GeSi3 (Cc), -3% uniaxial strain along [100] | DFT (PBEsol) (remark: doubtful) | resistivity ρ at 300 K: 206.7 uOhm cm
Na2NiSnTe4 (I-4) | hybrid DFT (HSE06) | computed band gap: 0.81 eV
WMoSe2S2 (P1) | r2SCAN+D3(BJ) | average volume per atom: 19.2 Å3/atom
SrAg2SiSSe3 (P1) | DD-RSH-CAM+SOC | computed smallest direct gap: 1.982 eV
Ti3Sn (Pm-3m), biaxially strained by -1.6% in the (001) plane | DFT (PBEsol) | computed band gap: 0.00 eV
rock-salt SnAs (Fm-3m), at 3 GPa | DFT (PBEsol) (remark: without LO-TO splitting) | ω_max(Γ): 113 cm-1
zinc-blende BAs | DFT (PBEsol) | orientation-averaged phonon thermal conductivity at 300 K: 1225 W/(m K) | κ_l,avg (300 K, no isotope scattering): 1412 W/(m K) [experimental value: thermal conductivity 1260 W/(m K) (zincblende, single crystal, 298 K, isotopically pure 10B, highest of many spots, time-domain thermoreflectance)]
Sn5SSe2Te2 (R3m) | DFT (PBEsol) | average volume per atom: 27.5 Å3/atom
Ga4TeSeS2 (Cm) | MS2 (remark: doubtful: it includes the strain energy of another functional's geometry) | enthalpy of mixing ΔH_mix from the C2/m end members Ga2SeS and Ga2TeS: 6.77 meV atom⁻¹
Cd3Zn5S5Se3 (P3m1) | hybrid DFT (HSE06) | computed band gap: 2.12 eV
BaSrCa2Cu (P4/mmm) | DFT (r2SCAN) | lattice constant a: 5.904 Å | cell length c: 6.068 Å | density: 2.894 g cm⁻³ | average nearest-neighbor distance: 3.213 Å
SrB2S4 (Cccm) | DFT (PBEsol) | average volume per atom: 18.9 Å3/atom [experimental value: SrB2S4 (R-3): volume 21.93 Å³/atom (diffraction)]
NaAgCdSnS4 (I-4), on the lattice of NaAgZnSnS4 | DFT (PBEsol) (remark: doubtful) | mean electronic dielectric constant ε_∞: 6.337 | zero-frequency electronic refractive index (directional average): 2.517
AlAsO4 (I4_1md) | DFT (PBEsol) | bulk elastic modulus: 218 GPa [experimental value: AlAsO4 (low-quartz type, P3121): bulk modulus 36 GPa (single crystal, single-crystal X-ray diffraction in diamond-anvil cell)]
PdAgCu (P3m1) | HSEsol+SOC | DOS near E_F (about ±0.2 eV): 0.285 states/eV per atom | average v_F: 10.01 10⁵ m/s
RbCd4P2As (R-3m), +0.5% biaxial strain in the (0001) plane | r2SCANh | average volume per atom: 26.1 Å3/atom
Rb2SCl6 (Fm-3m), uniaxial strain ∥ [111]: +1%, transverse dimensions constant | DFT (PBEsol) | lowest zone-centre optic mode frequency (negative when imaginary): 50.53 cm-1 | mean electronic dielectric constant ε_∞: 3.694 | zero-frequency electronic refractive index (directional average): 1.922 | optical anisotropy Δn (n_e − n_o): -0.010
TlCdRhBr6 (P312) | DFT (r2SCAN) (remark: without LO-TO splitting) | ω_max(Γ): 240 cm-1
CdTiWO6 (P312) | DFT (r2SCAN) | direction-averaged hole mass m_h (harmonic mean): 1.020 m0
Cu2ZnSiS4 (Pc), +2% uniaxial strain along [100], other dimensions held | DFT (r2SCAN) | average nearest-neighbor distance: 2.215 Å | smallest first-neighbour distance of zinc: 2.334 Å | longest Zn–neighbour distance in the first coordination sphere: 2.369 Å
ZrMoP (P-62m) | hybrid DFT (HSE06) | computed band gap: 0.00 eV
NaAuCdS2 (P3m1) | DFT (PBEsol) (remark: without LO-TO splitting) | ω_max(Γ): 236 cm-1
TaRu3In2 (P4/mmm) | PET-MAD-S 1.6 (machine-learned potential) | lowest zone-centre optic mode frequency (negative when imaginary): 79.05 cm-1
KZnCl3 (Cmc2_1) | rVV10 | average volume per atom: 29.0 Å3/atom
TiSi5C6 (P3m1) | hybrid DFT (HSE06) | formation energy per atom: -0.25 eV/atom
ZrTiC (C2/m) | DFT (r2SCAN) | DOS near E_F (about ±0.2 eV): 0.638 states/eV per atom | free-carrier plasma energy averaged over all directions: 3.394 eV | orientationally averaged ρλ figure of merit: 14.71 10⁻¹⁶ Ω m²
BSe (R-3m), biaxially strained by +0.8% in the (0001) plane | HSE06+D3(BJ) | computed band gap: 2.39 eV
Pb3Si2 (R-3m), with the lattice vectors of Sn3Si2 | DFT (r2SCAN) | average nearest-neighbor distance: 2.533 Å | average nearest-neighbor distance at the 4-coordinate Pb site: 2.714 Å
Al5P2As2Bi (R3m), biaxially strained by -0.5% in the (0001) plane | GFN1-xTB (tight binding) | energy relative to the unstrained structure: 0.444 meV atom⁻¹ | half-trace of the in-plane stress tensor (compression negative): -0.546 GPa
SrMgCu (P4/nmm) | r2SCAN+SOC | average volume per atom: 26.3 Å3/atom
LaNb2Ir2 (Fmmm) | SCAN | DOS near E_F (about ±0.4 eV): 0.619 states/eV per atom
Au2In2BiSb (P-4m2), biaxially strained by +3% in the (001) plane | DFT (r2SCAN) | DOS near E_F (about ±0.2 eV): 0.351 states/eV per atom | half-trace of the in-plane stress tensor (compression negative): 2.719 GPa